Calculated properties

Task: estimate the r2SCAN meta-GGA result for a neutral Cu vacancy (V_Cu) in Pt3Cu (No. 65) (Pt-rich environment, 32 atoms per supercell).
Answer: defect formation energy 0.5 eV

Q: What does r2SCAN+rVV10 give for a neutral Si vacancy (V_Si) (site 3 of 3) in Fe4TiSi3 (No. 123) (32 atoms per supercell, pure elements as reference)?
A: The defect formation energy is 3.2 eV.

Q: What does r2SCAN+rVV10 give for TaTiCo3Ru3 (No. 6) (remark: doubtful: it includes the strain energy of another functional's geometry)?
A: The energy of formation is -0.1 eV per atom.

Task: estimate the HSE06 hybrid DFT result for a neutral O vacancy (next to 2 Mg and 4 Zn) in MgZn3O4 (P21/m) (32-atom cell).
Answer: calculated widest gap near the Fermi level 2.001 eV and calculated gap between filled and empty levels 2.001 eV
Measurements on Mg0.25Zn0.75O (alloy, wurtzite, P63mc) find a band gap of 3.8 eV (film, 300 K, optical absorption).

Task: estimate the HSE06 hybrid DFT result for a neutral N vacancy (site 2 of 4) in Zr8CN7 (P4/mmm) (32-atom cell, from the pure elements) (remark: doubtful: it includes the strain energy of another functional's geometry).
Answer: defect formation energy 3.5 eV

Task: estimate the r2SCAN meta-GGA result for a neutral O vacancy (V_O) in Mg2GeO4 (No. 70) (28-atom supercell).
Answer: largest shift of a host atom 0.333 Å

Task: estimate the r2SCAN+D4 result for Bi5SbTe2S7 (Cm).
Answer: hole mass (harmonic mean over directions) 0.486 m_e

Q: What does r2SCAN+rVV10 give for Ga substituting for V in YVO4 (I41/amd) (1 in 8)?
A: The substitution energy is 7.9 eV.

Task: estimate the OFR2 result for MoTe2 (No. 11) (remark: doubtful: it includes the strain energy of another functional's geometry).
Answer: energy of formation -0.3 eV per atom
Experiment gives it a formation enthalpy of -84 kJ/mol, or -0.2902 eV/atom (powder, 298.15 K, quoted from O'Hare and Hope).

Task: estimate the HSE06+D3(BJ) result for a sheet of SnTiNb2S8 (C2) (1 layer).
Answer: density of states within about 0.2 eV of the Fermi level 0.283 states/eV per atom

Task: estimate the r2SCAN meta-GGA result for a neutral Nb vacancy (V_Nb) in Nb2CrIr9 (No. 123) (48-atom supercell).
Answer: density of states within about 0.4 eV of the Fermi level 0.669 states/eV per atom, spin polarisation near the Fermi level 21.45 %, net spin moment of the cell 4.76 μB and largest spin moment on one atom 2.424 μB

Q: What does r2SCAN meta-GGA give for the (001) facet of ZnTa2O6 (No. 136) (film thickness 4.6 Å)?
A: The ionization potential is 8.2 eV.